compound  space group  system  method  volume per atom [Å³/atom]  measured
CuBO₂  #166  -  r²SCAN+U  7.5  -
ThTeS  R3m  -  HSE06+D3  30.1  -
Zr4Mo3Re3Tc2  P4/mmm  -  r2SCAN meta-GGA  16.9  -
PtAsP  #198  -  r²SCAN+rVV10  16.7  -
Li₄IrN₂  #194  -  r2SCAN meta-GGA  11.1  -
Rb₂KAg₉Au₆  #65  -  r2SCAN meta-GGA  22.1  -
Cs₂LuGaO₄  #1  -  r²SCANh  21.8  -
γ-BiB₃O₆  #14  -  r2SCAN meta-GGA  9.1  BiB3O6 (C2): volume 11.13 Å³/atom (diffraction)
Li₂In₃Sn₃  #166  -  r2SCAN meta-GGA  27.6  -
Ca₆Al₄Sb₇As  #6  -  r2SCAN meta-GGA  28.6  -
CuAl2-type CrSb₂  -  treated as non-magnetic  r2SCAN meta-GGA  19.2  CrSb2 (Pnnm): volume 22.59 Å³/atom (diffraction)
Ca₃Tm₁₂H₄O₁₂F₁₄  #164  -  r2SCAN meta-GGA  12.4  -
Y₃Au₃Bi₄  #156  -  r²SCAN+rVV10  28.8  -
La₂NiBi₆  #115  -  r2SCAN meta-GGA  30.5  -
Hf4CdGaC2  P-6m2  -  DFT (PBEsol)  16.5  -
AgScO₂  #166  -  r2SCAN meta-GGA  12.5  -